Simulation summary

[r2SCAN] Cs₂PdI₆ [I4/mmm, No. 139]: volume = 42.6 Å³ per atom
[rVV10] Hf3Zr2S3Se7 [P3m1], -0.75% biaxial strain in the (0001) plane: energy relative to the unstrained cell = 1.171 meV/atom, mean in-plane stress, positive in tension = -1.033 GPa
[HSE03] cubic Ag2O [Pn-3m], -0.75% uniaxial strain along [110]: calculated smallest direct gap = 0.971 eV [experiment: unstrained Ag2O (Pn-3m): band gap = 1.4 eV]
[PBEsol] ordered Sc₀.₅In₀.₅N [R3̄m, No. 166], -2.4% isotropic strain within the (0001) plane: lattice constant a = 3.174 Å, lattice constant c = 15.79 Å, density = 6.794 g/cm³, mean distance to the nearest neighbour = 2.237 Å, shortest distance from N to its first shell of neighbours = 2.218 Å, longest distance from N to its first shell of neighbours = 2.295 Å
[PBE] ordered Mg₀.₅Zn₀.₅Te [Cm, No. 8]: energy relative to the Cm order with 58% unlike pairs = 6.011 meV/atom
[r2SCAN] SnGe5N8 [R-3m], -0.8% biaxial strain in the (11-20) plane: lattice constant a = 5.872 Å, lattice constant c = 14.48 Å, density = 6.802 g/cm³, mean distance to the nearest neighbour = 1.932 Å, shortest distance from Ge to its first shell of neighbours = 1.878 Å, longest distance from Ge to its first shell of neighbours = 2.033 Å
[HSE06@PBE] ordered In₁.₅Ga₀.₅S₃ [R3, No. 146]: calculated smallest direct gap = 1.221 eV
[PBE+D3(BJ)] hexagonal La₂O₃ [P3̄m1, No. 164], -3% isotropic strain within the (0001) plane (remark: without LO-TO splitting): highest zone-center phonon frequency = 446 cm⁻¹ [experiment: unstrained La2O3 (P-3m1): highest zone-centre phonon = 408 cm⁻¹ (single crystal, Raman spectroscopy)]
[PET-MAD-S 1.6 (machine-learned potential)] BaAlGe [P6̄m2, No. 187] (remark: without LO-TO splitting): highest zone-center phonon frequency = 340 cm⁻¹
[PET-OMat-S (machine-learned potential)] RuCoSi₄ [R3̄m, No. 166]: shear modulus (Hill average) = 44.75 GPa, Young's modulus (Hill average) = 122.7 GPa, elastic constant C11 = 202.7 GPa, elastic constant C12 = 118.4 GPa, elastic constant C13 = 143.6 GPa, elastic constant C33 = 221.8 GPa
[r2SCAN] Ti2Ta2Ru5Al [Amm2]: volume = 14.8 Å³ per atom
[PBE+U] HoGd₄Tl₃ [I4/mcm, No. 140]: lattice constant a = 8.158 Å, lattice constant c = 14.40 Å